{"compound": "As₂Mn₂Sr", "space_group": "P3̄m1, trigonal", "system": "(0001) in-plane biaxial strain of +1.6%", "method": "PBEsol", "largest spin moment on one atom [μB]": 3.730, "experimental value": "unstrained As2Mn2Sr (trigonal CaAl2Si2-type, P-3m1): ordered moment = 3.6 μB (for Mn, neutron diffraction)"}
{"compound": "ruthenium monosilicide", "space_group": "F4̄3m, cubic", "method": "PBE", "density [g/cm³]": 5.713, "mean distance to the nearest neighbour [Å]": 2.301, "lattice constant a [Å]": 5.315, "shortest distance from Ru to another atom [Å]": 2.301, "experimental value": "RuSi (cubic): density = 8.246 g/cm³"}
{"compound": "mercury telluride", "space_group": "P6₃mc, hexagonal", "method": "Stillinger-Weber (force field)", "volume [Å³ per atom]": 34, "experimental value": "HgTe (F-43m): volume = 33.50 Å³/atom (diffraction)"}
{"compound": "AlGaN₂", "space_group": "P3m1, trigonal", "method": "PBE", "calculated band gap [eV]": 2.8}
{"compound": "PdPt3Ge2Si2", "space_group": "Pm", "method": "r2SCAN", "density of states within about 0.2 eV of the Fermi level [states/eV per atom]": 0.240}
{"compound": "AsIn₃NP", "space_group": "P3m1, trigonal", "method": "PBE", "lattice constant a [Å]": 4.042, "lattice constant c [Å]": 10.06, "density [g/cm³]": 5.417, "mean distance to the nearest neighbour [Å]": 2.397, "shortest distance from N to its first shell of neighbours [Å]": 2.174, "longest distance from N to its first shell of neighbours [Å]": 2.398}
{"compound": "Cl₃HgK", "space_group": "Pm3̄m, cubic", "method": "PBEsol", "remark": "without LO-TO splitting", "highest zone-center phonon [cm⁻¹]": 240}
{"compound": "NbSi₄W", "space_group": "Amm2, orthorhombic", "system": "(010) in-plane biaxial strain of +2.25%", "method": "PET-OMat-S (machine-learned potential)", "volume [Å³ per atom]": 15}
{"compound": "S₂SeTeZn₄", "space_group": "P3m1, trigonal", "method": "PBE+D3", "electron effective mass [electron masses]": 0.14}
{"compound": "Co₂Ge₆Ni", "space_group": "P3̄m1, trigonal", "method": "PBEsol", "density of states within about 0.2 eV of the Fermi level [states/eV per atom]": 0.289}
{"compound": "CoFe₅Ni₄", "space_group": "P2/m, monoclinic", "system": "(001) in-plane biaxial strain of +1%", "method": "PBE", "magnetic moment [μB per atom]": 1.7}
{"compound": "Br₂Cs₃H", "space_group": "P6̄m2, hexagonal", "method": "PBE", "electron effective mass [electron masses]": 0.44}